DFT results

Mn2FeTe3 (space group R32)
functional: PET-OMat-S (machine-learned potential)
G_VRH: 24.90 GPa
Hill-averaged Young's modulus: 59.46 GPa
c11: 68.52 GPa
c12: 24.43 GPa
c13: 15.82 GPa
c33: 48.65 GPa

wurtzite InN
functional: MACE-MPA-0 (machine-learned potential)
G_VRH: 52.08 GPa
Hill-averaged Young's modulus: 135.4 GPa
c11: 189.4 GPa
c12: 87.86 GPa
c13: 69.49 GPa
c33: 183.3 GPa
observed: C12 104 GPa (wurtzite, 300 K); InN (P63mc): C11 225 GPa (film, grazing-incidence inelastic x-ray scattering), C13 108 GPa (film, grazing-incidence inelastic x-ray scattering), C33 265 GPa (film, grazing-incidence inelastic x-ray scattering)

Zr3TaC4 (space group Pm-3m)
functional: DFT-PBEsol
remark: doubtful
G_VRH: 193.6 GPa

Cd2HgSeTe2 (space group P3m1)
functional: revPBE+D3(BJ)
G_VRH: 9.11 GPa
Hill-averaged Young's modulus: 25.66 GPa
c11: 67.59 GPa
c12: 39.18 GPa
c13: 34.43 GPa

AuAg3 (space group Pm-3m), cell parameters taken from AuZn3
functional: PET-OMAD-S (machine-learned potential)
G_VRH: 74.74 GPa
Hill-averaged Young's modulus: 204.0 GPa
c11: 311.5 GPa
c12: 220.6 GPa
c44: 104.3 GPa
Poisson's ratio (Voigt–Reuss–Hill average): 0.364

In3GaAlSb5 (space group Cm)
functional: DFT-PBE
remark: doubtful
G_VRH: 20.72 GPa
Hill-averaged Young's modulus: 53.10 GPa
Poisson's ratio (Voigt–Reuss–Hill average): 0.281
Vickers hardness (empirical model): 3.129 GPa
longitudinal wave speed c_L in a polycrystal: 3.633 km s⁻¹
transverse elastic wave velocity in the polycrystal: 2.005 km s⁻¹

W6CoPt (space group P4/mmm)
functional: MACE-MPA-0 (machine-learned potential)
G_VRH: 63.63 GPa
Hill-averaged Young's modulus: 176.6 GPa
c11: 311.8 GPa
c12: 234.3 GPa
c13: 238.3 GPa
c33: 314.8 GPa

SnPbSi (space group Cm)
functional: PET-OMat-S (machine-learned potential)
G_VRH: 20.26 GPa
Hill-averaged Young's modulus: 51.80 GPa

RuCoAl2 (space group P4mm)
functional: MACE-MPA-0 (machine-learned potential)
G_VRH: 115.3 GPa
Hill-averaged Young's modulus: 286.9 GPa
c11: 319.2 GPa
c12: 119.4 GPa
c13: 114.6 GPa
c33: 344.8 GPa

ordered Ge0.2Si0.8C (space group R3m)
functional: PET-MAD-S 1.6 (machine-learned potential)
G_VRH: 171.3 GPa
Hill-averaged Young's modulus: 400.8 GPa
c11: 467.3 GPa
c12: 93.21 GPa
c13: 49.99 GPa
c33: 501.3 GPa

ordered AlAs0.75Sb0.25 (space group Pmm2)
functional: DFT-r2SCAN
G_VRH: 41.47 GPa
Hill-averaged Young's modulus: 103.9 GPa
Poisson's ratio (Voigt–Reuss–Hill average): 0.253
Vickers hardness (empirical model): 6.262 GPa
longitudinal wave speed c_L in a polycrystal: 5.697 km s⁻¹

CoAuGa3 (space group P3m1)
functional: MACE-MPA-0 (machine-learned potential)
G_VRH: 41.31 GPa
Hill-averaged Young's modulus: 110.4 GPa
c11: 154.8 GPa
c12: 79.54 GPa
c13: 87.35 GPa
c33: 205.4 GPa

SrCaVO4 (space group I4mm)
functional: SevenNet-0 (machine-learned potential)
G_VRH: 41.11 GPa
Hill-averaged Young's modulus: 112.0 GPa
c11: 165.8 GPa
c12: 129.2 GPa
c13: 106.7 GPa
c33: 198.1 GPa

TiTaGeSi3 (space group C2)
functional: SevenNet-l3i5 (machine-learned potential)
G_VRH: 76.50 GPa
Hill-averaged Young's modulus: 195.3 GPa

GaAlPSb (space group Pmm2)
functional: PET-MAD-S 1.6 (machine-learned potential)
G_VRH: 35.64 GPa
Hill-averaged Young's modulus: 89.86 GPa

In8N7As (space group Fmm2)
functional: GFN1-xTB (tight binding)
G_VRH: 26.15 GPa
Hill-averaged Young's modulus: 69.94 GPa
Poisson's ratio (Voigt–Reuss–Hill average): 0.337
Vickers hardness (empirical model): 3.949 GPa
longitudinal wave speed c_L in a polycrystal: 4.137 km s⁻¹
transverse elastic wave velocity in the polycrystal: 2.050 km s⁻¹

B2 RuSi
functional: MACE-MPA-0 (machine-learned potential)
G_VRH: 119.2 GPa
Hill-averaged Young's modulus: 316.7 GPa
c11: 548.8 GPa
c12: 188.2 GPa
c44: 89.78 GPa

NaAsSe2 (space group R-3m)
functional: SevenNet-l3i5+D3(BJ) (machine-learned potential)
G_VRH: 22.76 GPa
Hill-averaged Young's modulus: 58.53 GPa
c11: 87.91 GPa
c12: 31.49 GPa
c13: 27.67 GPa
c33: 64.95 GPa

SiSb2 (space group Pa-3)
functional: PET-OMAD-S (machine-learned potential)
G_VRH: 19.28 GPa
Hill-averaged Young's modulus: 52.31 GPa
c11: 81.56 GPa
c12: 50.55 GPa
c44: 22.30 GPa
Poisson's ratio (Voigt–Reuss–Hill average): 0.357

ordered Sc0.75Al0.25N (space group Pm-3m)
functional: DFT-PBE
G_VRH: 157.9 GPa
Hill-averaged Young's modulus: 376.4 GPa
c11: 380.7 GPa
c12: 114.8 GPa
c44: 177.2 GPa

SnSi2Ge3 (space group I-4m2)
functional: GFN1-xTB (tight binding)
G_VRH: 31.52 GPa
Hill-averaged Young's modulus: 82.67 GPa
c11: 123.0 GPa
c12: 40.36 GPa
c13: 57.66 GPa
c33: 101.0 GPa

Pt3CoGeSi3 (space group Pm)
functional: MACE-MPA-0 (machine-learned potential)
G_VRH: 70.36 GPa
Hill-averaged Young's modulus: 187.3 GPa

NiPd (space group P-6m2)
functional: PET-OMat-S (machine-learned potential)
G_VRH: 55.04 GPa
Hill-averaged Young's modulus: 149.7 GPa
c11: 258.7 GPa
c12: 142.6 GPa
c13: 130.2 GPa
c33: 286.3 GPa

InAlO3 (space group R3c)
functional: DFT-PBE
G_VRH: 94.38 GPa
Hill-averaged Young's modulus: 238.4 GPa
c11: 351.5 GPa
c12: 142.9 GPa
c13: 81.36 GPa